Experimentally, unstrained AlN (P63mc) has a volume of 10.43 Å³/atom (diffraction). AlN [Fm-3m] (-1.2% biaxial strain in the (001) plane) was studied in DFT (PBEsol), where its cell volume per atom equals 8.2 Å³/atom.
Within DFT (PBEsol), Mg₂CdHgZn₂Te₆ [P2] is found to have a cell volume per atom of 28.3 Å³/atom.
In experiments on Rb2O (Fm-3m), the volume is 25.52 Å³/atom (diffraction). Within PET-OMAD-S (machine-learned potential), antifluorite Rb2O [Fm-3m] is found to have a cell volume per atom of 25.1 Å³/atom.
Within PET-OMat-S (machine-learned potential), BaBi₂ZrO₆ [R3̄] (under 1.5 GPa) is found to have a cell volume per atom of 17.6 Å³/atom.
Within DFT (PBEsol), MgCdGe₂BiAs₃ [P1] is found to have a cell volume per atom of 26.7 Å³/atom.
B₆N₅P [Pmm2] was studied in SevenNet-0 (machine-learned potential), where its cell volume per atom equals 6.8 Å³/atom.
Pd4Al3In5 [P-43m] was studied in PET-OMAD-S (machine-learned potential), where its cell volume per atom equals 19.8 Å³/atom.
Within DFT (PBEsol), Ba₂Er₂O₅ [C2/m] (+2.25% isotropic strain within the (010) plane) is found to have a cell volume per atom of 17.0 Å³/atom.
Ca₁₀CuAg [I4/mmm] (-2.4% isotropic strain within the (110) plane) was studied in DFT-LDA, where its cell volume per atom equals 32.2 Å³/atom.
When CoPt3 (Pm-3m) is measured, the volume is 14.06 Å³/atom (diffraction). L12-ordered CoPt₃ was studied in DFT (PBEsol), where its cell volume per atom equals 14.0 Å³/atom.
Within PET-OMAD-S (machine-learned potential), ordered Ga₀.₅Al₀.₅N [P3m1] (under 9 GPa) is found to have a cell volume per atom of 10.5 Å³/atom.
In the lab, Te (P3221) shows a volume of 33.77 Å³/atom (diffraction). Te [R-3] was studied in r2SCAN meta-GGA (remark: doubtful: two programs disagree under PBEsol), where its cell volume per atom equals 36.9 Å³/atom.